Computed values

We ran r2SCAN+rVV10 on Cd2Ga2Se5 (P21) and found that its crystallographic density Dx is 5.44 g/cm3, its ΔE vs. competing phases is 5 meV/atom and its atomization energy per atom is 3.20 eV/atom.
We ran r2SCAN+U on a (011) slab of MnO5V2 (No. 63) (on: cation) and found that its ΔE_ads(H2O) at a metal/metalloid cation site is -1.23 eV, its ΔE_ads(NH3) at a metal/metalloid cation site is -1.59 eV and its H2O adsorption energy minus NH3 adsorption energy on a metal/metalloid cation is 0.36 eV.
We ran HSE06 on HfSe6Zr2 (No. 164) and found that its theoretical Eg^dir is 1.86 eV and its theoretical band gap with SOC is 0.93 eV.
We ran r²SCAN on Cu3Li4Ni3O16Te2 (No. 155) and found that its formation energy from the elements is -1.28 eV/atom.
When AsC3F8N3 (No. 15) is calculated with r2SCAN+rVV10, the hole polaron level above the VBM is 1.84 eV and the stabilisation energy of the self-trapped hole relative to the delocalised hole is 0.811 eV.
We ran r2SCAN+rVV10 on In2Se6Zn3 (No. 156) and found that its crystallographic density Dx is 5.53 g/cm3, its ΔE vs. competing phases is 66 meV/atom and its atomization energy per atom is 3.12 eV/atom.
We ran a search for hops corrected in HSE06 (with a learned potential, which alone relaxed some or all structures) on CrF4Tl (No. 15) and found that its activation energy for fluorine migration by the vacancy mechanism along the most favourable path, calculated with HSE06 is 0.337 eV.
When GeSe2 (Fdd2) is calculated with HSE06, the theoretical Eg^dir is 2.53 eV and the theoretical band gap with SOC is 2.43 eV. Experimentally, GeSe2 (P21/c) has a band gap of 2.5 eV (crystalline) and a band gap of 2.74 eV (at an unstated temperature).
When a (001) slab of As2F12Mg (No. 115) is calculated with r2SCAN+rVV10, the electron affinity (semilocal DFT) is 4.48 eV and the ionisation energy I at the semilocal level is 10.70 eV.
We ran r²SCAN on a (010) slab of Al4Mo (No. 8) and found that its E_surf is 1.60 J/m².
When a (001) slab of Cu3Sn4 (No. 12) is calculated with r²SCAN, the E_surf is 0.53 J/m².
We ran r2SCAN+rVV10 on a (101) slab of LiO6TaTe (No. 113) (remark: may be polar) and found that its E_surf is 1.14 J/m².
When a (10-10) slab of Al12O24RaSe2Sr7 (No. 160) is calculated with r²SCAN, the E_surf is 1.32 J/m².
When a (211) slab of B27 BFe is calculated with r²SCAN, the E_surf is 2.41 J/m².
We ran r2SCAN+rVV10 on Ag2ZnIn2S5 (C2221) and found that its net spin moment is 0.00 Bohr magnetons per atom.
We ran r²SCAN on Si4Ti3Zr2 (No. 14) and found that its average volume per atom is 16.2 Å^3/atom.
When a (100) slab of AlGePd5 (No. 123) is calculated with RPBE, the RPBE-calculated hydrogen adsorption energy ΔE_H* is -0.11 eV.
We ran the study of adsorption in BEEF-vdW (on RPBE's structures) on a (110) slab of Nb2W3 (No. 139) and found that its BEEF-vdW uncertainty in the adsorption energy of CO is 0.21 eV.
We ran r²SCAN on monoclinic Gd2O6W and found that its average volume per atom is 13.2 Å^3/atom.
When K2ZnBr4 (P21/m) is calculated with r²SCAN, the average volume per atom is 33.6 Å^3/atom. As measured, it has a volume of 33.26 Å³/atom (291 K, diffraction).
We ran HSE06 on CClLaN2 (No. 11) and found that its theoretical Eg^dir is 5.06 eV and its theoretical band gap with SOC is 4.67 eV.
When a (10-12) slab of CaSiZn (No. 194) is calculated with r²SCAN, the E_surf is 1.05 J/m².
We ran HSE06 on La17TiSn6O36 (P1) and found that its theoretical bandgap energy is 2.08 eV.
We ran HSE06 on MgN2Ta (No. 141) and found that its theoretical bandgap energy is 0.00 eV.